dicalcium stannate in Pbam, no. 55, +3% biaxial strain in the (001) plane by HSE -> volume 13.6 A^3/atom; vs experiment: unstrained Ca2SnO4 (Pbam): volume = 13.02 Å³/atom (diffraction)
silver thallium selenide AgTlSe₂ in R3̄m, no. 166 by r²SCAN -> volume 23.4 A^3/atom; vs experiment: AgTlSe2 (P-31m): volume = 28.01 Å³/atom (diffraction)
trilithium vanadate in C2/m, no. 12 by HISS -> volume 8.1 A^3/atom; vs experiment: Li3VO4 (Pmn21): volume = 10.65 Å³/atom (diffraction)
ordered Ta₃ZnAl₀.₅In₁.₅ in I4mm, no. 107 by PET-OMAD-S (machine-learned potential) -> volume 17.3 A^3/atom
calcium lutetium nickel arsenide CaLuNi₂As₂ in P3̄m1, no. 164 by GGA-PBEsol -> volume 17.8 A^3/atom
magnesium mercury germanide Mg₂HgGe in Fm3̄m, no. 225 by vdW-DF2 -> volume 22.3 A^3/atom
intermetallic ZrAuAl in F4̄3m, no. 216 by EAM (force field) -> volume 22.7 A^3/atom
ordered PtSSe₀.₅Te₀.₅ in P1, no. 1 by r2SCAN+D3(BJ) -> volume 20.2 A^3/atom
CaLuRh2 in Cmmm by r²SCAN -> volume 19.1 A^3/atom
ordered Cd₀.₅Zn₀.₅SiAs₂ in I4̄, no. 82, -1% biaxial strain in the (100) plane by r²SCAN -> volume 22.5 A^3/atom
6H-SiC in P63mc, -0.5% biaxial strain in the (10-10) plane by GFN1-xTB (tight binding) -> volume 11.2 A^3/atom; vs experiment: unstrained SiC (6-layer polytype, P63mc): volume = 10.36 Å³/atom (diffraction)
BeZnPb2P2As2 in P1 by r²SCAN -> volume 23.6 A^3/atom
Ta4N3 in I4/mmm by HISS -> volume 11.6 A^3/atom
barium bismuth sulfide BaBiS₃ in Imma, no. 74 by HSE -> volume 27.9 A^3/atom
ordered ZnS₀.₂₅Se₀.₇₅ in I4̄2m, no. 121 by Stillinger-Weber (force field) -> volume 22.1 A^3/atom
B₂NP in Pmc2₁, no. 26, +2.4% biaxial strain in the (001) plane by GFN1-xTB (tight binding) -> volume 9.2 A^3/atom
TaVNb₂W₂C₆ in Amm2, no. 38 by MACE-MPA-0 (machine-learned potential) -> volume 10.7 A^3/atom
Si in C2/m, at 0.5 GPa by r²SCAN -> volume 20.8 A^3/atom; vs experiment: Si (Fd-3m) at ambient pressure: volume = 20.02 Å³/atom (diffraction)
HfTiOS in R3m, no. 160 by r2SCAN+rVV10 -> volume 13.2 A^3/atom
CdHg₅Se₂Te₄ in Cm, no. 8, at 3 GPa by HSE -> volume 31.3 A^3/atom
intermetallic Zr₄AgCu in Cmmm, no. 65 by HSE -> volume 20.5 A^3/atom
dinickel orthosilicate spinel, +3% biaxial strain in the (111) plane by GGA-PBEsol -> volume 9.5 A^3/atom; vs experiment: unstrained Ni2SiO4 (Fd-3m): volume = 9.30 Å³/atom (296 K, diffraction)
vanadium molybdenum nitride VMoN₂ in Amm2, no. 38 by PET-OMat-S (machine-learned potential) -> volume 9.4 A^3/atom
NbMo2W in Ama2 by PET-OMat-S (machine-learned potential) -> volume 16.8 A^3/atom
Hg5Se4Te in R3m by PET-OMat-S (machine-learned potential) -> volume 32.0 A^3/atom
KLuS2 in P-3m1 by r2SCAN+D3(BJ) -> volume 24.5 A^3/atom; vs experiment: KLuS2 (R-3m): volume = 24.61 Å³/atom (301 K, diffraction)
potassium bismuth oxide K₂Bi₂O₅ in P1, no. 1 by GGA-PBEsol (remark: doubtful) -> volume 19.7 A^3/atom
intermetallic Ta₄Au in I4/m, no. 87, -1% biaxial strain in the (110) plane by HSE -> volume 17.8 A^3/atom
FrK₂I₂Br in Cm, no. 8 by r²SCAN -> volume 46.8 A^3/atom
titanium gallium nitride TiGaN₂ in P4/mmm, no. 123 by LDA -> volume 9.4 A^3/atom
AlIn3P3Sb in Pm, +1.2% uniaxial strain along [100] by HSE -> volume 26.4 A^3/atom
LiCa₂NTe in P4/mmm, no. 123 by revTPSS -> volume 20.4 A^3/atom